First-principles data

HSE06 gives hexagonal NH$_4$MgBr$_3$ [P6$_3$, No. 173] a theoretical minimum direct band gap of 5.47 eV and a bandgap calculated with spin–orbit coupling (SOC) of 5.36 eV. r2SCAN+rVV10 predicts that orthorhombic Ca$_2$SnS$_4$ [Ama2, No. 40] has a theoretical minimum direct band gap of 3.10 eV and a bandgap calculated with spin–orbit coupling (SOC) of 3.00 eV. In experiments on Ca2SnS4 (orthorhombic), the band gap is 2.32 eV. HSE06 predicts that monoclinic Rb$_2$B$_2$Se$_7$ [C2/c, No. 15] has a theoretical minimum direct band gap of 2.90 eV and a bandgap calculated with spin–orbit coupling (SOC) of 2.81 eV. HSE06 gives orthorhombic BiPtCr$_2$O$_8$ [Cmmm, No. 65] a theoretical minimum direct band gap of 0.41 eV. r2SCAN gives triclinic Ac$_3$PdO$_6$ [P$\bar{1}$, No. 2] a theoretical minimum direct band gap of 0.23 eV and a bandgap calculated with spin–orbit coupling (SOC) of 0.13 eV. HSE06 gives triclinic C$_{18}$H$_{17}$ClN$_2$O$_2$ [P$\bar{1}$, No. 2] a theoretical minimum direct band gap of 2.60 eV and a bandgap calculated with spin–orbit coupling (SOC) of 2.57 eV. HSE06 gives RbLaMgCl6 [P-31c] a theoretical minimum direct band gap of 6.54 eV, a bandgap calculated with spin–orbit coupling (SOC) of 6.50 eV and a theoretical lowest direct energy gap with spin–orbit effects of 6.50 eV. HSE06 predicts that orthorhombic Ca$_2$RhO$_4$ [Pbam, No. 55] has a theoretical minimum direct band gap of 1.57 eV. HSE06 predicts that rhombohedral ordered BaTe$_{0.5}$Se$_{0.5}$ [R3m, No. 160] has a theoretical minimum direct band gap of 2.97 eV, a bandgap calculated with spin–orbit coupling (SOC) of 2.51 eV and a theoretical lowest direct energy gap with spin–orbit effects of 2.81 eV. r2SCAN+rVV10 gives hexagonal Cs$_4$Rb$_2$BiSb [P$\bar{6}$m2, No. 187] a theoretical minimum direct band gap of 0.50 eV and a bandgap calculated with spin–orbit coupling (SOC) of 0.10 eV. r2SCAN+U predicts that orthorhombic CuCoPdO$_4$ [Imma, No. 74] has a theoretical minimum direct band gap of 0.71 eV. GW (G0W0 from r2SCAN) gives ScAlN2 [Pmc21] a theoretical minimum direct band gap of 4.58 eV, a QP renormalization factor Z$_{VBM}$ of 0.77 and a Z$_{CBM}$ of 0.81. HSE06 gives KNaB2Cl8 [R-3] a theoretical minimum direct band gap of 7.49 eV and a bandgap calculated with spin–orbit coupling (SOC) of 7.46 eV. HSE06 predicts that triclinic C$_{12}$H$_{10}$Cl$_2$CuN$_2$O$_5$ [P$\bar{1}$, No. 2] has a theoretical minimum direct band gap of 3.04 eV. HSE06 predicts that RaEuZr2O6 [P4/mmm] has a theoretical minimum direct band gap of 2.34 eV. HSE06 predicts that monoclinic RbCrUO$_6$ [P2$_1$/c, No. 14] has a theoretical minimum direct band gap of 3.51 eV and a bandgap calculated with spin–orbit coupling (SOC) of 3.34 eV. HSE06 predicts that tetragonal PaUS$_4$ [I4$_1$/amd, No. 141] has a theoretical minimum direct band gap of 1.21 eV. GW (G0W0 from r2SCAN) predicts that Sb2S3 [C2/m] has a theoretical minimum direct band gap of 1.94 eV, a QP renormalization factor Z$_{VBM}$ of 0.74, a Z$_{CBM}$ of 0.78, a bandgap calculated with spin–orbit coupling (SOC) of 1.87 eV and a theoretical lowest direct energy gap with spin–orbit effects of 1.89 eV. Experimentally, Sb2S3 (Pnma) has a smallest direct gap of 1.72 eV (single crystal, direct, optical absorption) and a band gap of 1.62 eV. HSE06 gives cubic AgAt (silver astatide) [F$\bar{4}$3m, No. 216] a theoretical minimum direct band gap of 1.43 eV, a bandgap calculated with spin–orbit coupling (SOC) of 0.56 eV and a theoretical lowest direct energy gap with spin–orbit effects of 0.56 eV. HSE06 predicts that monoclinic Tl$_3$BiF$_6$ [C2/m, No. 12] has a theoretical minimum direct band gap of 4.50 eV, a bandgap calculated with spin–orbit coupling (SOC) of 3.58 eV and a theoretical lowest direct energy gap with spin–orbit effects of 4.05 eV. HSE06 predicts that monoclinic PbAcO$_2$I [P2$_1$/m, No. 11] has a theoretical minimum direct band gap of 4.08 eV, a bandgap calculated with spin–orbit coupling (SOC) of 3.66 eV and a theoretical lowest direct energy gap with spin–orbit effects of 3.86 eV. HSE06 gives NaEuTi2O6 [Pmn21] a theoretical minimum direct band gap of 2.98 eV. HSE06 predicts that Ba3NbV2O9 [Cm] has a theoretical minimum direct band gap of 2.33 eV. HSE06 gives CrN [P63/mmc] a theoretical minimum direct band gap of 1.40 eV. r2SCAN+U predicts that triclinic Mn$_2$VO$_4$ [P1, No. 1] has a theoretical minimum direct band gap of 0.29 eV. HSE06 gives triclinic P$_2$Se$_7$ [P$\bar{1}$, No. 2] a theoretical minimum direct band gap of 1.85 eV and a bandgap calculated with spin–orbit coupling (SOC) of 1.69 eV. HSE06 gives monoclinic C$_5$H$_9$N$_3$O$_2$ [P2$_1$/c, No. 14] a theoretical minimum direct band gap of 5.69 eV and a bandgap calculated with spin–orbit coupling (SOC) of 5.65 eV. HSE06 gives orthorhombic NbVS$_4$ [Cmm2, No. 35] a theoretical minimum direct band gap of 1.12 eV. HSE06 predicts that monoclinic Na$_2$CuSbS$_3$ [P2$_1$/c, No. 14] has a theoretical minimum direct band gap of 2.13 eV, a bandgap calculated with spin–orbit coupling (SOC) of 2.12 eV and a theoretical lowest direct energy gap with spin–orbit effects of 2.12 eV. As measured, it has a band gap of 1.8 eV (monoclinic Na2CuSbS3 type, powder, diffuse reflectance spectroscopy). HSE06 gives tetragonal CsTl$_2$MnBr$_5$ [I4/mcm, No. 140] a theoretical minimum direct band gap of 3.97 eV and a bandgap calculated with spin–orbit coupling (SOC) of 3.67 eV. HSE06 gives orthorhombic Zn$_2$CrN$_3$ [Cmc2$_1$, No. 36] a theoretical minimum direct band gap of 1.23 eV. HSE06 predicts that orthorhombic Ho$_2$Te$_3$ (holmium(III) telluride) [Fddd, No. 70] (remark: 4f levels left out) has a theoretical minimum direct band gap of 1.07 eV, a bandgap calculated with spin–orbit coupling (SOC) of 0.75 eV and a theoretical lowest direct energy gap with spin–orbit effects of 0.75 eV.